Computed values

Crystal; Symmetry; Case; Functional; Average volume per atom [A^3/atom]; lab value
Sc2PbS4; Pnma; +2.4% biaxial strain in the (001) plane; PBEsol; 22; unstrained Sc2PbS4 (Pnma): volume 21.40 Å³/atom (diffraction)
InAl3As4; No. 38; -; PET-OMat-S+D3(BJ) (machine-learned potential); 24; -
ZrMoN2; P-6m2; -; PBEsol; 11; -
AuSn; R-3m; -; r2SCAN; 23; AuSn (P63/mmc): volume 22.35 Å³/atom (diffraction)
MgGaB2C2; Pmm2; -; revTPSS; 11; -
LuInAl2O6; No. 8; -; MACE-MPA-0+D3(BJ) (machine-learned potential); 12; -
SrSi2; No. 164; -; PBE; 24; SrSi2 (P4332): volume 23.04 Å³/atom (diffraction)
chalcopyrite CuGaS2; I-42d; -1.2% biaxial strain in the (100) plane; PBEsol; 18; unstrained CuGaS2 (I-42d): volume 18.72 Å³/atom (diffraction)
zinc-blende AlP; No. 216; +1.2% biaxial strain in the (110) plane; SevenNet-l3i5+D3(BJ) (machine-learned potential); 21; -
WMoN2; No. 156; +1% biaxial strain in the (10-10) plane; revPBE; 12; -
BaSrHf2O6; No. 123; +1.6% uniaxial strain along [100]; CHGNet 0.3.0+D3(BJ) (machine-learned potential); 14; -
c-Si; -; -; r2SCAN; 20; volume 20.02 Å³/atom (diffraction)
InGa3N3Sb; No. 156; -; GFN1-xTB (tight binding); 16; -
Li2SrTaNbO7; No. 107; -; PBEsol; 12; -
Ag5PdSn2; No. 25; -; r2SCAN; 18; -
RhBi2; No. 14; +3% biaxial strain in the (001) plane; r2SCAN; 26; unstrained RhBi2 (P21/c): volume 24.14 Å³/atom (diffraction)
orthorhombic ZnSiN2; Pna21; -; r2SCAN; 10; -
hexagonal close-packed Tm; -; -3% uniaxial strain along [11-20]; PET-OMat-S (machine-learned potential); 30; unstrained Tm (P63/mmc): volume 30.27 Å³/atom (diffraction)
WC-type NbN; No. 187; +2.25% biaxial strain in the (0001) plane; PBEsol; 11; unstrained NbN (P-6m2): volume 10.44 Å³/atom (diffraction)
K2BaGeO4; No. 82; -; PBEsol; 20; -
AuGaSe2; P3m1; -; PBEsol; 25; -
MnP-type NiSi; No. 62; at 8 GPa; r2SCAN; 11; NiSi (Pnma) at ambient pressure: volume 12.15 Å³/atom (diffraction)
TaNbC2; Pmm2; -; PET-OMAD-S (machine-learned potential); 11; -
WTeO6; P4/mmm; at 10 GPa; LDA; 13; -